{"formula": "AuAg2Sn4", "sg": "C2/m", "case": "(001)-plane biaxial strain: +1.5%", "xc": "DFT-PBEsol", "calculated band gap [eV]": 0.00}
{"formula": "Ba2LaSbO6", "sg": "R-3", "case": "(0001)-plane biaxial strain: -1.5%", "xc": "DFT-PBEsol", "lattice constant a [Å]": 6.023, "lattice constant c [Å]": 14.99, "density [g/cm³]": 6.680, "mean distance to the nearest neighbour [Å]": 2.173, "shortest distance from O to its first shell of neighbours [Å]": 1.999, "longest distance from O to its first shell of neighbours [Å]": 1.999}
{"formula": "SrMg5Pb2O", "sg": "Cm", "xc": "MACE-MPA-0 (machine-learned potential)", "formation energy [eV/atom]": -0.63}
{"formula": "SnZnS2", "sg": "P63mc", "xc": "r²SCAN+rVV10", "density [g/cm³]": 4.187, "mean distance to the nearest neighbour [Å]": 2.420, "lattice constant a [Å]": 3.821, "lattice constant c [Å]": 15.57, "mean distance from the S site to its 3 nearest neighbours [Å]": 2.420}
{"formula": "RuAgCo2Al4", "sg": "I4/mmm", "xc": "BEEF-vdW", "elastic constant C33 [GPa]": 203.2, "elastic constant C44 [GPa]": 102.7, "Poisson's ratio (Hill average)": 0.271, "longitudinal speed of sound in a polycrystal [km/s]": 6.339, "transverse speed of sound in a polycrystal [km/s]": 3.554, "elastic Debye temperature [K]": 497.4}
{"formula": "wurtzite CdS", "sg": "P63mc", "case": "+4.5% shear strain between [0001] and [11-20]", "xc": "DFT-r2SCAN", "calculated smallest direct gap [eV]": 1.555, "measured": "unstrained CdS (P63mc): band gap = 2.5 eV"}
{"formula": "ordered In0.75Al0.25As0.5Sb0.5", "sg": "P-4m2", "xc": "evGW0@r²SCAN", "calculated smallest direct gap [eV]": 0.619}
{"formula": "SnSi8C", "sg": "R3m", "xc": "MACE-MPA-0 (machine-learned potential)", "bulk modulus [GPa]": 81}